formula & space group & case & functional & remark & result & lab value \\
\hline
LaYTaNbO8 & C2 & - & RPBE & doubtful: it includes the strain energy of another functional's geometry & formation energy -3.00 eV/atom & - \\
TiS2 & I-42d & - & PET-OMat-S (machine-learned potential) & - & volume 27.5 Å³/atom & TiS2 (C2/m): volume = 39.12 Å³/atom (diffraction) \\
W(110) slab & Im-3m, No. 229 & 11.2 Å film & SCAN & doubtful: it includes the strain energy of another functional's geometry & surface energy 3.56 J/m2 & W (Im-3m): mean surface energy = 2.8 J/m² (crystal-vapor) \\
alumotantite (AlTaO4) & - & substitutional W on the Ta site (W_Ta), 1 in 8 & PBE+rVV10L & - & calculated widest gap near the Fermi level 2.703 eV; calculated gap between filled and empty levels 0.000 eV & - \\
Zn2SiO4-II(110) slab & - & 9.9 Å film & GGA-PBEsol & - & electron affinity 5.51 eV & - \\
GeHfO4 & P63mc, No. 186 & - & WC & doubtful: it includes the strain energy of another functional's geometry & formation energy -2.46 eV/atom & - \\
TaN & - & thin film exposing the (11-20) face, about 7 Å thick, with V for the outermost Ta & r²SCAN & - & density of states within about 0.2 eV of the Fermi level 0.168 states/eV per atom; spin polarisation near the Fermi level 19.40 %; largest spin moment on one atom 1.244 μB & - \\
PbWS4 & I41/a & (001) surface, 15.5 Å film & GGA-PBEsol & - & surface energy 0.12 J/m2 & - \\
CuPt-ordered Ga2AsSb(11-20) slab & - & 8.5 Å film & RPBE & - & electron affinity 3.83 eV & - \\
GaAlSb2(11-20) slab & R3m, No. 160 & 8.8 Å film & revPBE & - & electron affinity 3.67 eV & - \\
TiAgAl2 & P4/mmm & - & GGA-PBE & - & density of states within about 0.2 eV of the Fermi level 0.547 states/eV per atom; mean Fermi velocity 4.024 10⁵ m/s & - \\
IrPt & - & (010) film, about 8 Å thick, with Ni for the outermost Ir & GGA-PBE & - & work function 5.08 eV & - \\
CoNiSi4(100) slab & P4/nmm, No. 129 & 3.8 Å film & DFT-LDA & - & surface energy 1.87 J/m2 & - \\
Cs2PdF6 & Fm-3m & (110) surface, 6.3 Å film & GGA-PBEsol & - & mean distance to the nearest neighbour 2.164 Å; distance between the film's outermost nuclei 5.529 Å; shortest distance between two atoms 1.912 Å & - \\
W2MoN3 & P3m1 & Sb substituting for Mo (site 2 of 2), 1 in 8 & GGA-PBE & - & density of states within about 0.4 eV of the Fermi level 0.607 states/eV per atom & - \\
Bi4O4IBr3 & Pm & - & GGA-PBEsol & doubtful & hole mass (harmonic mean over directions) 1.093 m_e & - \\
ε-Au3In & - & substitutional Ga on the In site (Ga_In), 12.5% Ga & r²SCAN & - & lattice constant a 4.680 Å; lattice constant b 6.054 Å; lattice constant c 5.173 Å; mean distance from the doped site to its 12 nearest neighbours 2.929 Å; change in volume per atom -0.609 % & - \\
IrNi2Cu & Pmmm, No. 47 & - & GGA-PBEsol & - & volume 11.7 Å³/atom & - \\
Ga2AlP2As(010) slab & Imm2, No. 44 & 3.9 Å film & PBE0@PBE & - & ionization energy 6.31 eV & - \\
Fe & Im-3m, No. 229 & - & DFT-LDA & - & volume 10.4 Å³/atom & volume = 11.77 Å³/atom (300 K, diffraction) \\
Zr3TiPd4Sn4 & P-43m & - & GGA-PBEsol & - & volume 20.5 Å³/atom & - \\
CdHgSSe & R3m & (11-20) surface, 4.3 Å film & PBE+D3 & - & electron affinity 3.64 eV & - \\
InGaAs2 & Cm, No. 8 & - & DFT-LDA & - & volume 24.9 Å³/atom & - \\
In2AgAu5O4 & Pm, No. 6 & - & GGA-PBE & - & volume 20.1 Å³/atom & - \\